Crystal  Symmetry  System  Method  Result  experiment
(0001) Zr5PbB8Bi surface  P3m1  -  r2SCAN+rVV10  γ_surf 0.23 J/m²  -
Sr-Bi compound Sr2Bi  I4/mmm  elements: metals  r²SCAN  formation energy E_f of the most favorable swap defect between two different elements 3.46 eV  -
BiSbO2S  P21/m  -  r2SCAN+D4  E_form -1.08 eV per atom  -
NaFeAs2O7  P21/c  -  r2SCAN+U  E_form -1.65 eV per atom  -
titanium tungsten oxide (Ti3W2O10)  P21/c  -  r2SCAN+U  maximum local magnetic moment 0.87 Bohr magnetons; saturation magnetization 0.00 T  -
ThPdSiO  P4/nmm  -  PBEsol  shear modulus G 58 GPa; Young's modulus E 153 GPa  -
sodium hexafluoroscandate  R-3  -  r2SCAN+rVV10  ρ 2.76 g/cm^3; energy above the lowest-energy combination of other phases 6 meV/atom; cohesive energy Ec 4.84 eV per atom  Na3ScF6 (β, P21/c): density = 2.87 g/cm³ (X-ray density, X-ray diffraction)
lutetium tungsten molybdenum oxide (Lu15W8MoO48)  P1  -  r²SCAN  magnetization M 0.00 Bohr magnetons per atom  -
W6TeBr3Cl7  R32  -  r2SCAN+rVV10  volume per atom 27.0 Å^3/atom  -
CoScO3 perovskite  -  -  r²SCAN  magnetization M 0.00 Bohr magnetons per atom  -
Sc-Cu-In compound ScCu4In  F-43m  -  LDA  volume per atom 13.6 Å^3/atom  -
CaAu2AsTe  P3m1  -  r²SCAN  volume per atom 25.5 Å^3/atom  -
Cd3S2Cl2  I213  -  r²SCAN  hydrogenic donor ionization energy ED 34.1 meV; donor Bohr radius 17.8 angstrom; static dielectric constant for point-charge screening 12.2  -
Rb12As4Se11  P1  -  HSE06+D3  E_form -1.00 eV per atom  -
Ti10Mo6N15  P4/mmm  neutral N vacancy, N-rich  r²SCAN  energy of formation -0.15 eV  -
gallium aluminum oxide (GaAlO3)  R-3  -  HSE06  calculated bandgap 6.08 eV  GaAlO3 (alloy, R-3c): band gap = 6.45 eV (film, XPS energy-loss onset)